compound; symmetry; case; method; remark; result; experiment
indium nitride; -; -; r2SCANh; -; calculated VBM–CBM gap 0.62 eV; band gap 0.7 eV (photoluminescence)
TiCo6Ge6; P6/mmm; -; r2SCAN meta-GGA; the magnetic order is undecided; "site magnetic moment (max.) 0.57 μB; μ0M 0.00 T; modulus of the electron spin polarization P(EF) 0.00 %; energy of the lowest non-ferromagnetic order relative to the ferromagnetic state -2 meV per magnetic atom"; -
CaPdGe3; I4mm; -; r2SCAN meta-GGA; -; "ρ_calc 6.11 g/cm^3; energy relative to competing phases 43 meV/atom; cohesive energy per atom 4.06 eV/atom; N(EF) 0.33 per eV per atom"; -
orthorhombic AlFeF₅; Immm; -; r2SCAN+U; -; net magnetization 0.00 μB/atom; -
tetragonal AlInAg₂Te₄; I-4; (101) face; r2SCAN+rVV10; -; γ_surf 0.41 J/m2; -
BaMg2S3; Cmcm; -; r2SCAN meta-GGA; -; "ρ_calc 2.99 g/cm^3; energy relative to competing phases 202 meV/atom; cohesive energy per atom 4.11 eV/atom"; -
Sc4Fe4Ge7; I4/mmm; -; r2SCAN meta-GGA; -; formation energy -0.52 eV/atom; -
triclinic Al₁₃Mn₂; P-1; -; r2SCAN meta-GGA; -; "shear modulus 44 GPa; tensile modulus 112 GPa"; -
monoclinic SnZrO₄; P2/c; (11-1) face; r2SCAN meta-GGA; -; γ_surf 1.35 J/m2; -
tetragonal PtFe₄; I4/mmm; (107) face; r2SCAN meta-GGA; -; electron work function 4.53 eV; -
Zn2Sb2O7; Fd-3m; -; HSE06 hybrid DFT; -; net magnetization 0.00 μB/atom; -
monoclinic antimony monoiodide; C2/m; -; optB86b-vdW; -; "ρ_calc 5.43 g/cm^3; energy relative to competing phases 32 meV/atom"; -
monoclinic VBi₂O₅; C2/c; -; r2SCAN+U; -; formation energy -1.80 eV/atom; -
HgCd2Te3; Cc; -; r2SCAN+rVV10; -; bulk modulus 43 GPa; -
tetragonal MnCs₂F₅; P4/mmm; -; r2SCAN+U; -; "site magnetic moment (max.) 3.29 μB; μ0M 0.00 T; energy of the lowest non-ferromagnetic order relative to the ferromagnetic state -38 meV per magnetic atom"; -
ZrGe; Pnma; (110) surface; r2SCAN meta-GGA; -; γ_surf 1.49 J/m2; -